DFT results

1. TaNbC2 in R-3m, neutral C vacancy (next to 6 Nb), 32-atom cell, from the pure elements: PBEsol formation energy 0.3 eV
2. Hg1 Pb5 Te6 in #12, Br_{Te} center (site 1 of 2), 1/24 substitution: PBEsol lattice parameter a 7.764 Å, cell length b 13.59 Å, c lattice constant 7.888 Å, average nearest-neighbor distance at the 6-coordinate dopant site 3.315 Å, volume change per atom 0.312 %
3. Au7 Ca3 Pd2(100) surface in #12, 9.0 Å slab: r2SCAN+SOC work function φ 3.9 eV
4. Ca5 O6 Zn1(010) surface in #12, 5.0 Å slab: PBEsol surface formation energy 1.6 J m⁻²
5. Cu1 Na1 P1 Rb1 in #11, neutral Cu_{Na} center, relative to the pure elements, supercell of 32 atoms: r2SCAN+D3(BJ)-ATM (remark: doubtful: it includes the strain energy of another functional's geometry) formation energy 1.2 eV
6. ordered Mg0.125Zn0.875S0.125Se0.875 in #8, neutral Mg_{i} center, supercell size: 32 atoms: LDA calculated maximum bandgap in the neighbourhood of the Fermi energy 0.659 eV, calculated E_gap (HOMO-LUMO) 0.242 eV
7. Ag1 Cu1 Sc4 in #123: HISS net spin moment 0.5 μB/atom
8. titanium trisulfide in #11, Al_{Ti} center, 1/8 substitution: HSE06+D3(BJ) substitution energy 3.2 eV
9. Pb1 S2 Sn1(010) surface in #59, 5.8 Å slab: r2SCAN-L EA 2.7 eV
10. Cu1 In2 Pd8 in #12: r2SCAN minimum interatomic distance 2.619 Å
11. N2 P1 Sn1 Zr4 in #187, neutral O_{i} center, relative to the pure elements, supercell of 32 atoms: MACE-MPA-0 (machine-learned potential) formation energy -2.5 eV
12. As1 S2 Sc3 in #12: r2SCAN+SOC near-Fermi-level density of states (DOS, window half-width ≈ 0.4 eV) 0.448 states/eV per atom
13. BiSb3Te6 in Pm, sheet, 1 layer: r2SCAN+D3(BJ) electron effective mass m* 0.11 m_0
14. Mn1 P1 Pt5 in #123, neutral P_{i} center, supercell size: 28 atoms: HSE06 near-Fermi-level density of states (DOS, window half-width ≈ 0.4 eV) 0.217 states/eV per atom, spin polarisation near the Fermi level -8.10 %, total spin magnetic moment of the cell 18.86 μB, maximum spin magnetic moment on a single atom 4.411 μB
15. Zr4PdAg in P4/mmm, (101) surface, 12.6 Å film: PBEsol work function φ 3.4 eV
16. Ag1 Cs2 I6 La1(10-10) surface in #164, 7.2 Å slab: SCAN+rVV10 EA 2.2 eV
17. ordered W0.4Mo0.6N in #187, P_{N} center (site 1 of 3), 6.67% P substitution: HSE12 near-Fermi-level density of states (DOS, window half-width ≈ 0.4 eV) 0.293 states/eV per atom
18. In2 Mg1(001) surface in #15, 13.7 Å slab: r2SCAN work function φ 4.0 eV
19. Bi1 Cl6 Co1 Tl1(11-20) surface in #149, 13.4 Å slab: r2SCAN maximum spin magnetic moment on a single atom 2.639 μB
20. In1 La1 Mg1 Sr1, (110) film, ~14 Å thick, outermost In replaced by Pb: HSE06 near-Fermi-level density of states (DOS, window half-width ≈ 0.2 eV) 0.605 states/eV per atom
21. ordered CuIn0.5Ga0.5Se2 in #121, Zn_{Ga} center, 1/4 substitution: PBEsol substitution energy 0.2 eV
22. Ba1 K1 Sb1(11-20) surface in #194, 8.9 Å slab: HSE06 calculated E_g (direct) 0.611 eV
23. Nb1 Pd3 in #59: BEEF-vdW atomic volume 16 Å3/atom; vs experiment: Nb1 Pd3 (I4/mmm): volume 14.90 Å³/atom (diffraction)
24. Cu3AsSe4 in I-42m, Na substituting for Cu (site 2 of 2), 1 in 15: r2SCAN substitution energy -1.0 eV